Compound & Symmetry & Case & Theory & Result & lab value \\
\hline
AlN & - & Ir$_\text{Al}$, on 1 of 24 sublattice sites & HSE06 & computed width of the largest electronic gap close to E$_F$ 2.235 eV; computed HOMO-LUMO gap 2.235 eV; total spin magnetic moment of the cell 2 Bohr magnetons & undoped AlN (2H, P63mc): band gap 6.05 eV (direct) \\
orthorhombic ordered Mg$_{0.5}$Hg$_{0.5}$Se & Pna2$_1$ & Au$_\text{Mg}$, on 1 of 8 sublattice sites & optB88-vdW & computed width of the largest electronic gap close to E$_F$ 0.341 eV; computed HOMO-LUMO gap 0.000 eV & - \\
orthorhombic CuBaK$_2$N$_6$O$_{12}$ & Fmmm & neutral Ba$_\text{K}$, 44-atom supercell & N12 & computed width of the largest electronic gap close to E$_F$ 0.804 eV; computed HOMO-LUMO gap 0.000 eV & - \\
Sr2VN3 & C2/c & Ta substituting for V, 1 in 4 & HSE06 & computed width of the largest electronic gap close to E$_F$ 2.760 eV; computed HOMO-LUMO gap 2.760 eV & - \\
Rb2KMnF6 & I4/m & S substituting for F (4-fold site), 1 in 18 & TM & computed width of the largest electronic gap close to E$_F$ 1.067 eV; computed HOMO-LUMO gap 1.067 eV & - \\
Rh2O3(II)-type Al$_2$O$_3$ & - & Au$_\text{Al}$, on 1 of 16 sublattice sites & mBEEF & computed width of the largest electronic gap close to E$_F$ 3.017 eV; computed HOMO-LUMO gap 1.007 eV & undoped Al2O3 (R-3c): band gap 8.8 eV \\
GaAl4P2As3 & I-4m2 & - & r2SCAN+D3(BJ) & computed width of the largest electronic gap close to E$_F$ 1.829 eV; computed HOMO-LUMO gap 1.829 eV & - \\
monoclinic GaTlO$_2$ & C2/m & Si$_\text{Ga}$, on 1 of 6 sublattice sites & LDA & computed width of the largest electronic gap close to E$_F$ 1.051 eV; computed HOMO-LUMO gap 0.000 eV & - \\